First-principles data

1. Pb3SiO5 [I4/mcm]: DFT-HSE06 ρ 8.975 g/cm3, nearest-neighbor distance averaged over all atoms 2.020 Å, a-axis lattice constant 7.029 Å, unit-cell parameter c 10.93 Å, avg. 1NN shell distance (Pb site) 2.791 Å
2. MgZn3S4 [R3m]: DFT-HSE06 E_f -1.09 eV atom⁻¹
3. TaNbMo2 [Pmmm], -2% biaxial strain in the (010) plane: DFT-r2SCAN wavenumber of the lowest-lying optical phonon at the Brillouin zone centre (negative if imaginary) 167.1 cm-1
4. NdPt2SiGe [I4mm], +2.4% shear deformation between [001] and [100]: DFT-PBEsol net magnetic moment μ 0.69 μB per atom
5. CaZnGe [P63/mmc]: DFT (LDA) mean density of states in a window of roughly ±0.2 eV centred on EF 0.244 states/eV per atom
6. Pd3Co2In2 [C2/m], +3% biaxial strain in the (100) plane: DFT-PBEsol a-axis lattice constant 8.184 Å, lattice constant b 4.198 Å, unit-cell parameter c 6.294 Å, ρ 10.47 g/cm3, nearest-neighbor distance averaged over all atoms 2.547 Å, minimum first-shell distance around Pd 2.682 Å
7. CoCuAl [I4mm]: MACE-MPA-0 (machine-learned potential) wavenumber of the lowest-lying optical phonon at the Brillouin zone centre (negative if imaginary) 178.0 cm-1
8. AgCa2AlTe4 [I-42m]: r2SCAN+rVV10 hole effective mass (harmonic mean over directions) 2.201 m₀
9. TlCaSbCl6 [P312], lattice fixed to that of CsCaSbCl6: DFT-HSE06 electron effective mass m* 1.25 m₀
10. MgScCuZn [P-43m]: PET-MAD-S 1.6 (machine-learned potential) polycrystalline shear wave velocity 2.785 km/s, θD from elastic constants 358.1 K
11. Sc4CoPd2Zn [R-3m]: mBEEF volume 17.5 Å^3/atom
12. Ba2EuSb2 [P-3m1]: EV93 largest atomic spin magnetic moment 6.666 μB
13. Cu8Ga [I4/mmm], -1% uniaxial strain along [001]: DFT-r2SCAN avg. transverse strain εT 0.462 %
14. mercurous iodide [I4/mmm]: r2SCAN+rVV10 volume 35.5 Å^3/atom; vs experiment: volume 34.92 Å³/atom (150 K, diffraction)
15. AgRh7 [R-3m]: PBEsol+DMFT calculated electronic band gap 0.00 eV
16. AgAu2InSn2 [P-4m2]: TM mean density of states in a window of roughly ±0.2 eV centred on EF 0.322 states/eV per atom
17. Ga2Al4AsBi5 [P3m1], (11-20) biaxial strain, ε = +1%: DFT-PBEsol a-axis lattice constant 4.438 Å, unit-cell parameter c 21.77 Å, ρ 6.169 g/cm3, nearest-neighbor distance averaged over all atoms 2.678 Å, minimum first-shell distance around As 2.488 Å, maximum first-shell As–neighbour separation r_max 2.650 Å
18. CsKSF6 [P312]: DFT-r2SCAN E_f -2.20 eV atom⁻¹
19. half-Heusler URhSb: BEEF-vdW bulk modulus B0 106 GPa
20. TiZrSnSe6 [P312]: DFT-HSE06 calculated minimum direct energy gap 0.784 eV
21. SnGeSe2 [Pmn21], [100] axis strained uniaxially by +1%: r2SCAN+rVV10 maximum first-shell Sn–neighbour separation r_max 2.759 Å, avg. transverse strain εT -0.410 %
22. Zr3Zn4Si2 [P-62m]: DFT-r2SCAN elastic constant C33 185.0 GPa, elastic constant C44 102.5 GPa, Hill-averaged Poisson ratio 0.332, polycrystalline longitudinal sound velocity 5.346 km/s, polycrystalline shear wave velocity 2.679 km/s, θD from elastic constants 351.7 K
23. Ti3Fe4Ga [P4/mmm]: PET-OMat-S (machine-learned potential) bulk modulus B0 173 GPa
24. GeSc2Te4 [R-3m]: SevenNet-l3i5 (machine-learned potential) (remark: doubtful: it includes the strain energy of another functional's geometry) energy difference ΔE with respect to the R3m phase 542.5 meV atom⁻¹